At the r2SCAN level, orthorhombic Co5Ga3 (Immm) (remark: the magnetic order is undecided) shows a largest atomic moment of 1.94 μB, a magnetisation of 0.65 T, a size of the spin polarisation at Fermi level of 52 % and a lead of parallel spins over the best other order of -2 meV per magnetic atom.
According to r2SCAN+U, trigonal Ba3Co2FeO8 (P3m1) (remark: the magnetic order is undecided) has a largest atomic moment of 3.31 μB, a magnetisation of 0.11 T, a size of the spin polarisation at Fermi level of 100 % and a lead of parallel spins over the best other order of -81 meV per magnetic atom.
At the r2SCAN level, orthorhombic Mn2FeGa (Cmcm) (remark: the magnetic order is undecided) shows a largest atomic moment of 3.35 μB, a magnetisation of 1.97 T, a size of the spin polarisation at Fermi level of 47 % and a lead of parallel spins over the best other order of 2 meV per magnetic atom. When Mn2FeGa (tetragonal Heusler (D0_22-type), I4/mmm) is measured, the saturation moment per atom is 0.1775 μB (5 K, magnetometry).
According to r2SCAN+U, cubic cesium manganese fluoride (Pm-3m) has a largest atomic moment of 4.31 μB, a magnetisation of 0.00 T and a lead of parallel spins over the best other order of -22 meV per magnetic atom. As measured, CsMnF3 (Pm-3m) has an ordered moment of 4.77 μB (for Mn, 10 K, neutron powder diffraction).
According to r2SCAN, hexagonal Cs15Mn2O3 (P-6) has a largest atomic moment of 3.49 μB, a magnetisation of 0.00 T, a size of the spin polarisation at Fermi level of 0.0 % and a lead of parallel spins over the best other order of -55 meV per magnetic atom.
According to r2SCAN+U, tetragonal NiF3 (nickel trifluoride) (I41/a) has a largest atomic moment of 0.99 μB, a magnetisation of 0.19 T and a lead of parallel spins over the best other order of 18 meV per magnetic atom.
According to r2SCAN+U, rhombohedral CuCrF6 (R-3) has a largest atomic moment of 2.44 μB and a magnetisation of 0.65 T.
According to r2SCAN+rVV10, hexagonal Cr(NH2)3 (P63/m) has a largest atomic moment of 2.41 μB, a magnetisation of 0.00 T and a lead of parallel spins over the best other order of -103 meV per magnetic atom.
At the r2SCAN level, orthorhombic Mn2FeSi (Cmcm) shows a largest atomic moment of 2.95 μB, a magnetisation of 1.94 T, a size of the spin polarisation at Fermi level of 38 % and a lead of parallel spins over the best other order of 55 meV per magnetic atom.
At the r2SCAN level, trigonal Ti2MnCo2Sb3 (P3m1) (remark: the magnetic order is undecided) shows a largest atomic moment of 4.06 μB, a magnetisation of 0.32 T, a size of the spin polarisation at Fermi level of 87 % and a lead of parallel spins over the best other order of 0.0 meV per magnetic atom.
According to r2SCAN, rhombohedral VCrFeSb3 (R3c) has a largest atomic moment of 3.20 μB, a magnetisation of 0.00 T, a size of the spin polarisation at Fermi level of 0.0 % and a lead of parallel spins over the best other order of -9 meV per magnetic atom.
At the r2SCAN level, Sr3LaNi2O8 (Amm2) (remark: the magnetic order is undecided) shows a largest atomic moment of 0.64 μB, a magnetisation of 0.07 T, a size of the spin polarisation at Fermi level of 97 % and a lead of parallel spins over the best other order of 0.0 meV per magnetic atom.
At the PBE level, In2VI4 (Pbam) shows a largest atomic moment of 2.61 μB, a magnetisation of 0.12 T and a lead of parallel spins over the best other order of 0.0 meV per magnetic atom.
According to r2SCAN+U, monoclinic MnMoO(PO4) (C2/c) has a largest atomic moment of 4.15 μB, a magnetisation of 0.24 T and a lead of parallel spins over the best other order of -147.9 meV per magnetic atom.
According to r2SCAN, trigonal Eu2H2S (P-3m1) has a largest atomic moment of 6.58 μB, a magnetisation of 1.72 T, a size of the spin polarisation at Fermi level of 100 % and a lead of parallel spins over the best other order of 26 meV per magnetic atom.
At the r2SCAN level, trigonal TlRuO3 (P-31m) shows a largest atomic moment of 1.36 μB, a magnetisation of 0.00 T and a lead of parallel spins over the best other order of -238 meV per magnetic atom.